r²SCAN predicts that Ga4CuPd3Ca2 (P-4m2) has a volume per atom of 18.6 Å³ per atom.
r²SCAN gives SnRh4HfMg2 (P4/mmm) a volume per atom of 15.7 Å³ per atom.
r²SCAN+rVV10 gives C8H6O3W (P2_1/c) a volume per atom of 11.2 Å³ per atom.
r²SCAN predicts that NpBi2Li3Se6 (C2/m) has a volume per atom of 24.5 Å³ per atom.
r²SCAN gives Ce4AuN4Br3 (Amm2) a volume per atom of 20.2 Å³ per atom.
r²SCAN+rVV10 predicts that Ag2CeSe3 (P2_1/m) has a volume per atom of 23.9 Å³ per atom.
r²SCAN predicts that BiAuPd6 (P4/mmm) has a volume per atom of 16.3 Å³ per atom.
r²SCAN predicts that Pb3InZr5 (P6_3/mcm) has a volume per atom of 22.9 Å³ per atom.
r²SCAN+rVV10 gives C9H6BrClO (P2_1/c) a volume per atom of 11.6 Å³ per atom.
r²SCAN predicts that ScLaB12 (P4/mmm) has a volume per atom of 9.9 Å³ per atom.
r²SCAN+rVV10 gives C14H9N3O3 (P21) a volume per atom of 9.8 Å³ per atom.
r²SCAN gives Ca2(BO3)(OH)·H2O (P1) a volume per atom of 10.8 Å³ per atom.
r²SCAN+rVV10 predicts that Ag2Y2Te3Se (Cm) has a volume per atom of 28.0 Å³ per atom.
r²SCAN+rVV10 gives C18H10Br2N2O2S (C2/c) a volume per atom of 11.2 Å³ per atom.
r²SCAN predicts that RhZrY (Pnma) has a volume per atom of 22.4 Å³ per atom.
r²SCAN gives BaCaZr2O6 (Imm2) a volume per atom of 14.0 Å³ per atom.
r²SCAN predicts that Ag15P4S16Cl3 (I-43d) has a volume per atom of 21.8 Å³ per atom. Measurements on Ag15P4S16Cl3 (I-43d) find a volume of 21.49 Å³/atom (diffraction).
r²SCAN+rVV10 gives CdCu2Rb3Cl9 (P-3m1) a volume per atom of 24.1 Å³ per atom.
r²SCAN gives PbNbF7 (P21/m) a volume per atom of 13.5 Å³ per atom.
r²SCAN+U predicts that ZnVSF5 (P-1) has a volume per atom of 19.6 Å³ per atom.
r²SCAN predicts that MgPdCu (Cm) has a volume per atom of 14.4 Å³ per atom.
r²SCAN gives Ga4Zn3MgY2 (P-4m2) a volume per atom of 18.6 Å³ per atom.
r²SCAN gives CrPd6Sn (P4/mmm) a volume per atom of 15.4 Å³ per atom.
r²SCAN gives In6Cu4Y (I-42m) a volume per atom of 20.0 Å³ per atom.
r²SCAN+rVV10 gives Ag4Sr3Sb4 (Immm) a volume per atom of 25.9 Å³ per atom.
r²SCAN gives Sc4MgPd5 (P4/mmm) a volume per atom of 17.5 Å³ per atom.
r²SCAN gives GaCu3Ca3 (C2/m) a volume per atom of 21.9 Å³ per atom.
r²SCAN predicts that AlAu4Y2Si3 (P-4m2) has a volume per atom of 18.6 Å³ per atom.
r²SCAN predicts that La5YAg6 (Cmmm) has a volume per atom of 27.1 Å³ per atom.
r²SCAN predicts that AlBeH5 (P2_1) has a volume per atom of 8.8 Å³ per atom.
r²SCAN+rVV10 predicts that C10H12N2O5 (P2_1) has a volume per atom of 8.5 Å³ per atom.
r²SCAN+rVV10 predicts that Al2Ba5Se8 (Cmce) has a volume per atom of 29.9 Å³ per atom.